{"formula": "δ′-NbN", "sg": "P63/mmc", "case": "-3% biaxial strain in the (11-20) plane", "xc": "r²SCAN", "remark": "doubtful: it includes the strain energy of another functional's geometry", "energy relative to the unstrained cell [meV/atom]": 65.95}
{"formula": "B₅AlN₆", "sg": "R3", "case": "+2% uniaxial deformation along [0001], cell otherwise fixed", "xc": "HSE06@PBE", "theoretical smallest direct gap [eV]": 7.008}
{"formula": "ordered Ge₀.₅Si₂.₅N₄", "sg": "I-4", "case": "(100)-plane biaxial strain: +1.5%", "xc": "optB88-vdW", "electron effective mass [electron masses]": 0.70}
{"formula": "ordered In₀.₂₅Ga₀.₇₅Te", "sg": "P3m1", "xc": "HSE06", "theoretical band gap [eV]": 0.81}
{"formula": "Pd₅PbSi", "sg": "R3m", "case": "at the lattice parameters of Pd₅PbGe", "xc": "GGA-PBE", "density of states within about 0.2 eV of the Fermi level [states/eV per atom]": 0.521}
{"formula": "MgZnO2", "sg": "R-3m", "case": "+2% biaxial strain in the (0001) plane", "xc": "mBJ", "remark": "doubtful", "hole mass (harmonic mean over directions) [m_e]": 1.540}
{"formula": "Au4Li", "sg": "R-3m", "xc": "r²SCAN", "density of states within about 0.2 eV of the Fermi level [states/eV per atom]": 0.266}
{"formula": "CuAsCl₄", "sg": "C2/m", "xc": "PET-OMat-S+D3(BJ) (machine-learned potential)", "remark": "without LO-TO splitting", "highest zone-center phonon [cm⁻¹]": 277}
{"formula": "CsKMgSe₂", "sg": "P-4m2", "case": "at p = 3 GPa", "xc": "SevenNet-0+D3(BJ) (machine-learned potential)", "volume [Å³ per atom]": 31.4}
{"formula": "PtAu₃Bi₂Sn₂", "sg": "P3m1", "case": "at p = 0.5 GPa", "xc": "GGA-PBE", "change in volume [%]": -0.624}
{"formula": "ZrSe", "sg": "P6₃/mmc", "xc": "GGA-PBE", "density of states within about 0.2 eV of the Fermi level [states/eV per atom]": 0.369, "mean Fermi velocity [10⁵ m/s]": 4.207}
{"formula": "H₄MnO₂BrCl", "sg": "Cm", "case": "+0.5% strain applied along the [010] axis", "xc": "GGA-PBE", "volume [Å³ per atom]": 15.3}
{"formula": "Li3N", "sg": "P6/mmm", "case": "+1% uniaxial strain along [0001]", "xc": "GGA-PBEsol", "remark": "doubtful", "static dielectric constant": 10.9, "measured": "unstrained Li3N (P6/mmm): static permittivity = 10.5 (in the basal plane, infrared reflectivity)"}
{"formula": "Re₃CuZn₄", "sg": "Im-3m", "case": "at the lattice parameters of Mn₃CuZn₄", "xc": "LDA", "density of states within about 0.4 eV of the Fermi level [states/eV per atom]": 0.794}
{"formula": "KYCuO₃", "sg": "Imm2", "xc": "GGA-PBEsol", "volume [Å³ per atom]": 13.1}
{"formula": "Sn3S4Se2", "sg": "Cm", "case": "-2.25% biaxial strain in the (001) plane", "xc": "HSE06@PBE", "theoretical band gap [eV]": 1.45}
{"formula": "Mg₂TiGeO₆", "sg": "R3", "case": "-1% strain applied along the [0001] axis", "xc": "LDA", "lattice constant a [Å]": 4.984, "lattice constant c [Å]": 13.47, "density [g/cm³]": 4.557, "mean distance to the nearest neighbour [Å]": 1.887, "shortest distance from Mg to its first shell of neighbours [Å]": 2.012, "longest distance from Mg to its first shell of neighbours [Å]": 2.138}
{"formula": "thallium thiogallate", "case": "nanosheet, +1% in-plane biaxial strain", "xc": "HSE06@PBE", "remark": "doubtful", "electron affinity [eV]": 5.15}
{"formula": "Ba₃Co₂Si₄O₁₄", "sg": "C2", "xc": "r²SCAN", "magnetic moment [μB per atom]": 0.26}
{"formula": "Ni2CoPd", "sg": "P4/mmm", "xc": "LDA", "remark": "doubtful", "magnetic moment [μB per atom]": 0.80}
{"formula": "Hf₃ZrC₃As", "sg": "Pmmm", "xc": "GGA-PBE", "density of states within about 0.2 eV of the Fermi level [states/eV per atom]": 0.231}
{"formula": "ordered LaI₁.₅Br₁.₅", "sg": "P-6", "case": "(11-20)-plane biaxial strain: -1%", "xc": "GGA-PBEsol", "lattice constant c [Å]": 4.491, "density [g/cm³]": 5.588, "mean distance to the nearest neighbour [Å]": 3.150, "shortest distance from I to its first shell of neighbours [Å]": 3.252, "longest distance from I to its first shell of neighbours [Å]": 4.110, "strain normal to the (11-20) plane [%]": 1.088}
{"formula": "CdI2-type hafnium(IV) selenide", "case": "(0001)-plane biaxial strain: +1.5%", "xc": "r2SCAN+rVV10", "energy relative to the unstrained cell [meV/atom]": 4.951, "mean in-plane stress, positive in tension [GPa]": 2.112}
{"formula": "TiTa5Ru6", "sg": "P2/m", "case": "at 12 GPa", "xc": "PET-OMAD-S (machine-learned potential)", "volume [Å³ per atom]": 14.6}